{"compound": "Al2GaN3", "space_group": "I4/mmm", "system": "pressure: 5 GPa", "method": "DFT-r2SCAN", "remark": "doubtful", "κ_L,c(300 K) [W/(m K)]": 25.50}
{"compound": "CsNaPdH2", "space_group": "I4mm", "system": "+1.5% biaxial strain in the (001) plane", "method": "HSE12s", "calculated VBM–CBM gap [eV]": 0.8}
{"compound": "In2MgGeN4", "space_group": "I-42m", "method": "MGGAC", "hole conductivity effective mass (directional harmonic mean) [m0]": 0.377}
{"compound": "ZrAl2ZnN4", "space_group": "Pm", "method": "MS1", "calculated VBM–CBM gap [eV]": 2.7}
{"compound": "D019 SnFe3", "system": "under uniaxial strain of -1% in the [1-100] direction", "method": "HSE12", "magnetic moment [μB/atom]": 2.2, "measured": "unstrained SnFe3 (P63/mmc): saturation moment per atom = 1.7 μB (single crystal, 2 K, SQUID magnetometry)"}
{"compound": "CoScHf", "space_group": "Ima2", "method": "DFT-PBEsol", "remark": "doubtful", "ΔH_mix relative to Sc2Co (I4/mcm) and Hf2Co (I4/mcm) [meV/atom]": 28.20}
{"compound": "CdAlInO4", "space_group": "Imma", "method": "DFT-HSE06", "calculated VBM–CBM gap [eV]": 3.1}
{"compound": "YAl2GaN4", "space_group": "Pm", "method": "DFT-PBEsol", "m_e* [m0]": 0.26}
{"compound": "Cd3MgTe4", "space_group": "Amm2", "method": "DFT-PBEsol", "average volume per atom [Å^3/atom]": 34}
{"compound": "ZnAu2SiS4", "space_group": "Pmn21", "method": "DFT-r2SCAN", "remark": "without LO-TO splitting", "highest Γ-point phonon frequency [cm⁻¹]": 515}
{"compound": "Bi2Sb2S3Te3", "space_group": "R-3m", "system": "shear strain of +2.25% between the [1-100] and [0001] directions", "method": "rVV10", "remark": "without LO-TO splitting", "highest Γ-point phonon frequency [cm⁻¹]": 227}
{"compound": "Al4GaN2As3", "space_group": "I-4m2", "system": "at the lattice parameters of GaAl4N2P3", "method": "PET-OMat-S (machine-learned potential)", "minimum optical phonon frequency ω_min at the Γ point (imaginary modes negative) [cm⁻¹]": 67.30}